Task: estimate the DFT (r2SCAN) result for SrO3 (Aea2) (+3% shear strain between [100] and [010]).
Answer: εs 9.0

Q: What does DFT-PBEsol give for Cd2Br3Cl3 (C2) (at 1 GPa)?
A: The εs is 7.6.

Q: What does DFT-PBEsol give for CsCaCO3F (P-6m2)?
A: The εs is 10.1.

Task: estimate the DFT-PBEsol result for BaSr2ZnSi2O8 (P-3m1) (-0.75% biaxial strain in the (11-20) plane).
Answer: εs 21.1

Q: What does DFT-PBEsol give for RbBr (P63/mmc)?
A: The εs is 5.3.
When RbBr (rock salt, Fm-3m) is measured, the static permittivity is 5.

Task: estimate the DFT-PBEsol result for NaSr2InI2Br4 (P1).
Answer: εs 9.4

Q: What does r²SCAN+D3(BJ) give for CsH2N (Cm)?
A: The εs is 15.7.

Q: What does DFT-PBEsol give for Al3BN4 (P-43m) (at 1.5 GPa)?
A: The εs is 9.8.

Q: What does DFT-PBEsol give for BaSiO3 (R-3m) (-1.2% biaxial strain in the (11-20) plane)?
A: The εs is 16.9.
In the lab, unstrained BaSiO3 (P212121) shows a static permittivity of 11.1 (polycrystal, 92.4% dense, Hakki-Coleman resonator).

Task: estimate the DFT-PBEsol result for CaTiF6 (Fm-3m) (+2% uniaxial strain along [110], other dimensions held).
Answer: εs 6.8

Q: What does DFT (r2SCAN) give for Ca4NAsTe (Cmcm)?
A: The εs is 26.7.

Q: What does N12 give for gamma-TeO2 (+3% shear strain between [010] and [001])?
A: The εs is 15.1.
Experiment gives unstrained TeO2 (P41212) a static permittivity of 23.4 (single crystal, 298 K).

Task: estimate the DFT (r2SCAN) result for Na2InYIBr5 (P1).
Answer: εs 9.7

Task: estimate the DFT-PBEsol result for BaMg2O3 (P-3m1).
Answer: εs 27.3

Q: What does DFT (r2SCAN) give for CaMg5Se6 (C2/m) (-0.5% biaxial strain in the (100) plane)?
A: The εs is 17.0.

Q: What does DFT-PBEsol give for Sr2Hf3O8 (C2/m)?
A: The εs is 15.0.